First-principles data

carbon dioxide (CO<sub>2</sub>) (P2<sub>1</sub>/c) | r2SCAN (remark: without LO-TO splitting) | highest-frequency Γ mode without LO–TO splitting: 1422 cm-1 [experiment: CO2 (alpha-CO2 (cubic), Pa-3): highest zone-centre phonon 2344 cm⁻¹ (film, 65 K, infrared transmission spectroscopy)]
rhombohedral KNbO3 (R3m) | PBEsol | bulk modulus B: 135 GPa [experiment: KNbO3 (Amm2): bulk modulus 142 GPa (high-pressure X-ray diffraction)]
TaTi<sub>5</sub> (P-62m) | EAM (force field) | bulk modulus B: 109 GPa
Al<sub>2</sub>BaPt (Cmcm) | HSE06 | density of states N(E) averaged over approximately E<sub>F</sub> ± 0.2 eV: 0.473 states/eV per atom
Au<sub>4</sub>CdHf (C2/m), in the HfAu<sub>4</sub>Zn lattice | PBEsol | elastic-constant Debye temperature T<sub>D</sub>: 218.8 K
Pd8Ag (I4/mmm) | SevenNet-l3i5 (machine-learned potential) | Voigt–Reuss–Hill shear modulus: 46.91 GPa | Hill-averaged Young's modulus: 128.1 GPa | stiffness matrix element C11: 241.6 GPa | stiffness matrix element C12: 92.40 GPa | stiffness matrix element C13: 141.6 GPa | stiffness matrix element C33: 190.2 GPa
Ru<sub>4</sub>Ti<sub>5</sub>W (P4/mmm) | r2SCAN | density of states N(E) averaged over approximately E<sub>F</sub> ± 0.2 eV: 0.411 states/eV per atom
Fe<sub>5</sub>NiPt<sub>4</sub> (P4/mmm) | HSE12s | computed bandgap energy: 0.0 eV